formula & space group & system & lab value & theory & mean atomic volume [Å³ per atom] \\
\hline
Ga2AlP3 & Cm & Cm order with 50% unlike pairs & - & r²SCAN & 20 \\
Al1 Ni1 Ru2 & No. 225 & -1% isotropic strain within the (001) plane & - & r²SCAN & 13 \\
Bi1 Na1 S2 & No. 166 & initial structure: P-3m1 & - & PBEsol & 23 \\
C2 N2 O3 & No. 62 & - & - & HSE06+D3(BJ) & 15 \\
Cl2 Cs1 Hg1 N1 O3 & No. 194 & - & - & r²SCAN & 22 \\
Cd2In2O5 & R3m & - & - & PBEsol & 15 \\
Mg1 Pb1 S1 Se1 & No. 160 & -2.4% [0001] uniaxial strain & - & PET-OMat-S (machine-learned potential) & 24 \\
γ-ZrH & No. 131 & - & volume = 13.01 Å³/atom (diffraction) & r²SCAN & 13 \\
S1 Se6 Te1 Ti4 & No. 1 & - & - & HSE06+D3(BJ) & 21 \\
Pb2 S1 Te1 & No. 166 & R-3m ordering, 38% unlike pairs & - & r²SCAN & 31 \\
C20H16Br2 & No. 2 & -0.75% isotropic strain within the (001) plane & unstrained C20H16Br2 (P-1): volume = 10.60 Å³/atom (133 K, diffraction) & HSE06+D3 & 11 \\
Ni3 Si1 & No. 225 & - & - & MACE-MPA-0 (machine-learned potential) & 11 \\